DFT-PBEsol gives NbTiO₄ (I-4m2, tetragonal) (+3% axial strain in the [001] direction) a mean transverse normal strain of -0.840 %. DFT-PBEsol predicts that magnesium tin nitride (MgSnN₂) (P3m1, trigonal) has a lowest optical phonon frequency at Γ (imaginary shown as negative) of 126.3 cm^-1. PET-OMAD-S (machine-learned potential) predicts that AlGa₂Sc₂N₅ (I-4m2, tetragonal) has a compression modulus of 165 GPa. SevenNet-l3i5+D3(BJ) (machine-learned potential) gives ordered Hf₀.₅Zr₀.₅S₂ (P-3m1, trigonal) (+4.5% (0001) biaxial strain) a volume per atom of 23.2 A^3/atom. optB88-vdW gives SnSi9 (Cm) (remark: doubtful: it includes the strain energy of another functional's geometry) a ΔHf of 0.05 eV/atom. DFT (LDA) gives TiTaGeSi₃ (C2, monoclinic) a density of states within about 0.2 eV of the Fermi energy of 0.276 states/eV per atom. PET-MAD-S 1.6 (machine-learned potential) gives lithium nitride hydride (Li₄NH) (I4₁/a, tetragonal) a volume per atom of 9.6 A^3/atom. Experiment gives it a volume of 9.79 Å³/atom (293 K, diffraction). r²SCAN+D4 gives ordered Mg₀.₅Zn₀.₅Cl₂ (C2/m, monoclinic) (biaxially strained by +1.6% in the (100) plane, cell otherwise fixed) an electron effective mass m* of 0.50 m0. PBE+D3(BJ) gives Pt₂VSe₄Te₂ (P-3m1, trigonal) (-1% (0001) biaxial strain) a lattice constant a of 3.772 Å, a unit-cell parameter c of 15.69 Å, a density of 8.698 g/cm3, a mean NN distance of 2.573 Å, a minimum distance from Te to its nearest neighbors of 2.616 Å and a longest Te–neighbour distance in the first coordination sphere of 2.616 Å. MACE-MPA-0+D3(BJ) (machine-learned potential) gives antimony selenobromide (SbSeBr) (Pnma, orthorhombic) a ΔHf of -0.60 eV/atom. DFT-PBEsol gives In3PAsSb (Cm) a volume per atom of 29.2 A^3/atom. CHGNet 0.3.0 (machine-learned potential) gives alpha-molybdenum disilicide (I4/mmm, tetragonal) (-1% (110) biaxial strain) a strain energy per atom of 2.987 meV atom⁻¹ and an average of the two in-plane principal stresses (tension taken as positive) of -3.490 GPa.